Calculated properties

We ran GW (G0W0 from r²SCAN) on a substitutional antimony impurity at the magnesium site in wurtzite-derived Mg2PN3 (sublattice concentration 1/16) and found that its calculated widest gap near the Fermi level is 1.833 eV and its calculated gap between filled and empty levels is 1.833 eV. Experimentally, undoped Mg2PN3 (Cmc21) has an optical gap of 5.0 eV (at an unstated temperature, by diffuse reflectance spectroscopy).
We ran LDA on Sc substituting for Ti in TiNi2ZnAl4 (space group I4/mmm) (1 in 4) and found that its density of states within about 0.4 eV of the Fermi level is 0.442 states/eV per atom.
When intermetallic Sr4AgAu3Bi4 (space group P-43m) is calculated with AM05, the volume is 29.9 Å³ per atom.
When Bi2S2Se (space group Immm) is calculated with r2SCAN, the energy of formation is -0.38 eV per atom.
When CdSnP2 chalcopyrite is calculated with PET-MAD-S 1.6 (machine-learned potential), the energy of formation is -0.18 eV per atom. Measurements on it find a formation enthalpy of -89.8 kJ/mol.
When intermetallic Pt6Ag3AuCu4 (space group P1) is calculated with PBEsol, the energy of formation is -0.01 eV per atom.
We ran mBEEF on a neutral rhodium-on-platinum antisite in intermetallic Fe4RhPt (space group F-43m) (24-atom cell, chemical potentials of the pure elements) and found that its defect formation energy is 0.73 eV.
We ran HSE06 on CaCu2GaGe (space group Imm2) and found that its density of states within about 0.2 eV of the Fermi level is 0.310 states/eV per atom.
When a neutral vacant vanadium site in intermetallic VCo7 (space group Fm-3m) (cell size N_atoms = 32) is calculated with r2SCAN (remark: doubtful), the mean outward shift of the defect site's first shell of neighbours is -0.041 Å and the largest shift of a host atom is 0.041 Å.
When Rb4CuSi2O7 (space group P-1) is calculated with PBEsol+SOC, the largest spin moment on one atom is 0.522 μB and the largest orbital moment on one atom, in size is 0.041 μB.
We ran LDA on the (001) surface of intermetallic HgCd2 (space group I4/mmm) (13.0 Å thick film) (remark: doubtful: it includes the strain energy of another functional's geometry) and found that its surface energy is 1.04 J/m².
We ran r²SCAN+D3(BJ)-ATM on the neutral gold self-interstitial in intermetallic AuCu2Sn3 (space group P-3m1) (cell size N_atoms = 36) and found that its density of states within about 0.4 eV of the Fermi level is 0.291 states/eV per atom.
When NaSr4B3N6 (space group Im-3m) is calculated with WC (remark: doubtful: it includes the strain energy of another functional's geometry), the energy of formation is -1.14 eV per atom.
When a neutral In vacancy in AgZn4In (space group F-43m) (24-atom cell, from the pure elements) is calculated with PET-OMat-S (machine-learned potential), the defect formation energy is 0.05 eV.
When a neutral phosphorus-on-platinum antisite in Y8Pt3PSe4 (space group R-3m) (cell size N_atoms = 32) is calculated with PBEsol, the density of states within about 0.4 eV of the Fermi level is 0.591 states/eV per atom.
When a neutral iron-on-cobalt antisite (site 2 of 2) in intermetallic Fe4CoPdNi2 (space group Pm) (48-atom cell, chemical potentials of the pure elements) is calculated with PBEsol, the defect formation energy is 0.27 eV.
We ran TASK on the (110) surface of intermetallic Ta2AuAl (space group P4mm) (10.1 Å thick film) and found that its work function is 4.15 eV.
When a substitutional chlorine impurity at the selenium site (site 1 of 8) in cadmium zinc selenide (Cd7ZnSe8) (space group Cm) (sublattice concentration 1/16) is calculated with HSE06, the calculated widest gap near the Fermi level is 1.350 eV and the calculated gap between filled and empty levels is 0.000 eV.
When Ge substituting for P in H2MnPCO6 (space group C2/m) (1 in 4) is calculated with PBEsol, the net spin moment of the cell is 19 μB and the largest spin moment on one atom is 4.171 μB.
We ran LDA+U on gamma-InSe (space group R3m) and found that its calculated widest gap near the Fermi level is 0.228 eV and its calculated gap between filled and empty levels is 0.228 eV. Experimentally, it has a band gap of 1.32 eV (rhombohedral, indirect).
When the (0001) surface of intermetallic NbNi3 (space group P63/mmc) (8.5 Å thick film) is calculated with PBEsol, the surface energy is 2.38 J/m².
When Pb10Mg2Te3Se6S3 (space group I4/mmm) is calculated with N12 (remark: doubtful: it includes the strain energy of another functional's geometry), the energy of formation is -0.44 eV per atom.
We ran optPBE-vdW on the neutral indium self-interstitial in In2Ga2BAs5 (space group Cm) (cell size N_atoms = 50) (remark: doubtful: the moment doesn't fit the electron count, so bands are partly filled on this k-mesh) and found that its net spin moment of the cell is 0.825 μB and its largest spin moment on one atom is 0.097 μB.
When Sc6SeS5 (space group C2/m) is calculated with r²SCAN+D3(BJ), the density of states within about 0.4 eV of the Fermi level is 0.493 states/eV per atom.